- α-thorium silicate: r²SCAN volume 13.5 Å³ per atom; vs experimental value: volume 13.45 Å³/atom (diffraction)
- monoclinic cadmium zinc oxide Cd2Zn3O5 (C2): r²SCAN volume 13.4 Å³ per atom
- orthorhombic Y2ScFe6Os3B6 (C222): r²SCAN volume 11.9 Å³ per atom
- GaSiO2(BO3) (P21/c): r²SCAN volume 11.5 Å³ per atom
- hexagonal TmTe (thulium monotelluride) (P63/mmc): r²SCAN volume 28.1 Å³ per atom; vs experimental value: TmTe (Fm-3m): volume 27.57 Å³/atom (diffraction)
- CsI (Fm-3m): r2SCAN+rVV10 volume 56.5 Å³ per atom; vs experimental value: CsI (Pm-3m): volume 47.62 Å³/atom (diffraction)
- monoclinic gallium hafnium oxide Ga2HfO3 (P21/c): r²SCAN volume 13.5 Å³ per atom
- rhombohedral zinc nitride Zn2N (R-3m): r²SCAN volume 12.6 Å³ per atom
- orthorhombic copper zirconium ruthenium oxide Cu2ZrRuO6 (Ibca): r²SCAN volume 11.3 Å³ per atom
- triclinic barium scandium indium nitride Ba3ScInN4 (P-1): r²SCAN volume 23.4 Å³ per atom
- trigonal Mn2TiO4 (manganese orthotitanate) (P-3m1): r2SCAN+U volume 12.5 Å³ per atom; vs experimental value: Mn2TiO4 (Fd-3m): volume 11.67 Å³/atom (diffraction)
- hexagonal cobalt zinc boride CoZnB (P6/mmm): r²SCAN volume 11.8 Å³ per atom
- rhombohedral niobium vanadium nitride Nb8V3N12 (R-3m): r²SCAN volume 10.4 Å³ per atom
- orthorhombic ScNi2SiB2 (Cmmm): r²SCAN volume 10.5 Å³ per atom
- monoclinic lanthanum iron carbide LaFeC2 (Cc): r²SCAN volume 14.0 Å³ per atom
- monoclinic Y(OH)2Cl (P21/m): r2SCAN+rVV10 volume 11.6 Å³ per atom